Computed values

According to PET-OMat-S (machine-learned potential), IrRuSi4 (space group R-3m, #166) has a stiffness matrix element C44 of 41.62 GPa, a Poisson's ratio (Hill) of 0.376, a polycrystalline longitudinal sound velocity of 5.717 km/s, a polycrystalline shear wave velocity of 2.549 km/s and a Θ_D (elastic) of 343.1 K.

According to EAM (force field), CoAgCu3 (space group Imm2) (remark: doubtful: it relaxed to a cell whose proportions differ from the given one's by over 8%) has an atomic volume of 13.1 Å³ per atom.

According to r2SCAN meta-GGA, SiO2 (space group C2221, #20) has an atomic volume of 14.9 Å³ per atom. Measurements on it find a volume of 15.08 Å³/atom (diffraction).

At the GFN1-xTB (tight binding) level, hcp Cu shows an atomic volume of 14.0 Å³ per atom. In the lab, Cu (Fm-3m) shows a volume of 11.50 Å³/atom (diffraction).

According to PBE+U, Fe4CaBaO7 (space group Cc, #9) has an atomic volume of 14.5 Å³ per atom.

According to DFT (PBEsol), ordered CdSe0.5Te0.5 (space group P-4m2, #115) has an atomic volume of 31.1 Å³ per atom.

According to DFT (PBEsol), ZnAgPt2 (space group Pmmm, #47) (-2% biaxial strain in the (100) plane) has a unit cell dimension a of 2.885 Å, a lattice constant b of 3.595 Å, a c of 5.642 Å, a ρ_calc of 15.98 g/cm^3, a mean nearest-neighbour (NN) spacing of 2.685 Å and a shortest Pt–X distance (X in the first shell) of 2.667 Å.

According to DFT-LDA, Ge2ZnO3 (space group C2/m) has a direction-averaged hole mass m_h (harmonic mean) of 1.126 m_e.

According to revPBE, HfCr2 (space group Fd-3m) has a N(E_F) of 0.609 states/eV per atom.

According to MACE-MPA-0 (machine-learned potential), B2 AgGd (space group Pm-3m) has an atomic volume of 25.0 Å³ per atom. In the lab, it shows a volume of 24.51 Å³/atom (diffraction).

At the PBE+U level, VBi2CoO6 (space group C2/c, #15) shows a magnetic moment per atom of 0.40 μ_B/atom.

At the DFT-LDA level, CaSi6 (space group Cmcm, #63) (on the lattice of BaSi6) shows an electronic density of states near the Fermi level (within about 0.4 eV) of 0.316 states/eV per atom.

At the DFT (PBEsol) level, CaPd2As2 (space group I4/mmm) (+1% biaxial strain in the (001) plane) shows a lowest q = 0 optical phonon frequency ν_opt (minus sign if imaginary) of 27.67 cm^-1.

At the PET-OMat-S (machine-learned potential) level, ordered Si0.5Sn0.5 (space group C2/m, #12) shows a Θ_D (elastic) of 304.8 K.

At the HSE06 hybrid DFT level, In2Ga2Se3Te (space group P3m1) (+1.5% biaxial strain in the (0001) plane) (remark: doubtful: the step to a band edge, which was taken from another method's bands, may not hold here) shows a computed direct band gap of 0.443 eV.

According to GFN1-xTB (tight binding), ordered W0.5Mo0.5S1.5Se0.5 (space group P3m1, #156) (+1.2% biaxial strain in the (0001) plane) (remark: doubtful: it relaxed to a cell whose proportions differ from the given one's by over 8%) has a direction-averaged hole mass m_h (harmonic mean) of 0.619 m_e, an energy relative to the unstrained structure of 3.177 meV per atom and a mean in-plane stress (negative in compression) of 2.346 GPa.

At the rVV10 level, CdSnTe2 (space group P-6m2) shows an electronic density of states near the Fermi level (within about 0.2 eV) of 0.351 states/eV per atom.

At the PET-OMat-S (machine-learned potential) level, Ga2RhRu (space group P4/mmm, #123) (remark: without LO-TO splitting) shows an ω_max(Γ) of 244 cm^-1.

According to PET-OMat-S (machine-learned potential), NbBiSe4 (space group Cm, #8) (remark: without LO-TO splitting) has an ω_max(Γ) of 248 cm^-1.

According to DFT (PBE), Co5PdNi (space group Cm) (+2% biaxial strain in the (001) plane) has an atomic volume of 11.8 Å³ per atom.

At the PET-OMAD-S (machine-learned potential) level, WHfC2 (space group Imma, #74) shows an energy per atom referenced to the R-3m atomic arrangement of 41.59 meV per atom.

According to PET-OMAD-S (machine-learned potential), ordered PbS0.5Se0.5 (space group Pmm2, #25) (+1% uniaxial strain along [010]) has an atomic volume of 27.4 Å³ per atom.

At the rSCAN level, TaPbGe2 (space group P-4m2) shows an electronic density of states near the Fermi level (within about 0.2 eV) of 0.590 states/eV per atom and an average band velocity magnitude at E_F of 4.902 10⁵ m/s.

According to revPBE, MoNb3N4 (space group Pm-3m, #221) (remark: doubtful) has an electronic density of states near the Fermi level (within about 0.2 eV) of 0.530 states/eV per atom.